## CaSb4Te7 (P-3m1)
r2SCAN results
volume: 34.1 Å³ per atom

## BiTi8O7 (Cmmm)
r2SCAN results
bulk modulus B0: 167 GPa

## ZnBeO2 (I-42d)
the RPA on a second structure type (on r²SCAN's orbitals) results
ΔE_RPA (α-NaFeO2 type − this phase): 392 meV/atom
abs(E_RPA − E_RPA(α-NaFeO2-type)): 392 meV/atom

## HgCo2S4 (Fd-3m), compare: mixture
PBEsol against the same mixture relaxed again results
energy above the competing phase assemblage at the GGA-PBEsol level: 17 meV/atom

## Li2Mg3Si2 (R-3m)
r2SCAN results
calculated density: 1.91 g/cm³
energy relative to competing phases: 45 meV/atom
E_coh: 2.72 eV per atom
total DOS at the Fermi energy: 0.12 per eV per atom

## MnSc2Se2S2 (Cm)
r2SCAN results
net magnetization: 0.00 μB/atom

## Ta5GaB2 (I4/mcm)
r2SCAN results
shear strain at peak stress: 20 %
ideal strength τ_max for (001)[100] shear: 27.3 GPa

## CaInO2Cl (C2/m)
AFQMC on cohesion (against r²SCAN) results
AFQMC correction to the cohesive energy: -0.03 eV per atom

## GaOF (Pnma)
optB86b-vdW results
calculated density: 5.00 g/cm³
energy relative to competing phases: 22 meV/atom

## Pb3TiO6 (Cmc21)
r²SCAN+rVV10 results
heat of formation: -1.76 eV per atom

## CaZn2Sb2 (P-3m1)
HSEsol results
calculated smallest valence-to-conduction band separation at the same k-point: 0.44 eV
calculated density: 5.53 g/cm³
energy relative to competing phases: -51 meV/atom
measured: band gap 0.26 eV (polycrystal, thermal gap from the Seebeck maximum)

## In2GeSe (I-42d)
r²SCAN+rVV10 results
bulk modulus B0: 51 GPa

## CoAsS (Pmn21)
HSE06 results
calculated smallest valence-to-conduction band separation at the same k-point: 1.78 eV
calculated Eg^SOC: 0.78 eV
measured: CoAsS (cobaltite, Pca21): band gap 0.5 eV

## In2VTe4 (P-3m1)
r²SCAN+rVV10 results
remark: the magnetic order is undecided
largest atomic magnetic moment: 2.60 μB
saturation magnetization: 0.00 T
energy gain of the FM state over the most stable alternative spin configuration: -1 meV per magnetic atom

## Rb2LiSb (Cmcm)
r²SCAN+rVV10 results
bulk modulus B0: 15 GPa

## Cs2Ni3F8 (C2/m)
r²SCAN+DMFT at 600 K, paramagnetic results
maximum instantaneous local moment along a single axis (DMFT): 1.95 μB
largest dynamically screened local magnetic moment along a single axis in the paramagnetic phase (DMFT): 1.94 μB
calculated energy gap of the paramagnetic state from dynamical mean-field theory: 7.75 eV

## SrLaNiRuO6 (Pc)
HSE06 results
calculated VBM–CBM gap: 2.61 eV

## Ba2Sr2Bi2O(001) (I4/mmm)
r²SCAN+rVV10 results
H2O adsorption energy with the functional used in this calculation: -0.74 eV

## monoclinic AlNbO4
AFQMC on the volume (against r²SCAN) results
AFQMC volume correction: -0.3 %

## Ta3B2 (P4/mbm)
r2SCAN results
bulk modulus B0: 273 GPa

## orthorhombic NaBH4(001)
r2SCAN results
ionisation energy: 7.38 eV

## Mn2AlCr3Se8 (R-3m)
r²SCAN+DMFT at 600 K results
magnetic-ion character at the poorer band edge in DMFT, set to 0 if gapless or if a wide band determines the gap: 28 %

## AgCd2AlSe4 (I-42m)
HSE06 results
calculated smallest valence-to-conduction band separation at the same k-point: 1.82 eV

## Mg3Ga2Se6 (R3)
r²SCAN+rVV10 results
heat of formation: -1.07 eV per atom